## Mg4H2O5 in P-3m1, no. 164, +1.5% [1-100] uniaxial strain
HSE06@PBE results
calculated band gap: 6.06 eV

## LiFeS2 in C2/m, no. 12, (001) in-plane biaxial strain of +1.5%
DFT-PBEsol results
remark: doubtful
DOS near EF (about ±0.4 eV): 0.720 states/eV per atom

## Pt3NiAl4 in R3, no. 146, +1% biaxial strain parallel to (0001), zero out-of-plane strain
EAM (force field) results
remark: without LO-TO splitting
ω_max(Γ): 310 cm^-1

## SnGe3 in P63mc, -1% biaxial strain in the (0001) plane
DFT-r2SCAN results
strain energy per atom: 2.283 meV atom⁻¹
average in-plane normal stress (+ tensile, − compressive): -1.495 GPa

## ZrSSe in P3m1, no. 156
DFT-HSE06 results
calculated band gap: 1.10 eV
lab value: ZrSSe (alloy, P-3m1): band gap 1.32 eV (optical absorption)

## K6CSe in P-6m2, no. 187
PBE+D3 results
remark: doubtful: it includes the strain energy of another functional's geometry
enthalpy of formation: 0.21 eV per atom

## WMo2ReSe8 in Pmm2
r2SCAN+rVV10 results
remark: doubtful: it includes the strain energy of another functional's geometry
enthalpy of formation: -0.56 eV per atom

## β′-CdAg
DFT (LDA) results
atomic volume: 17.7 Å^3/atom
lab value: volume 18.46 Å³/atom (diffraction)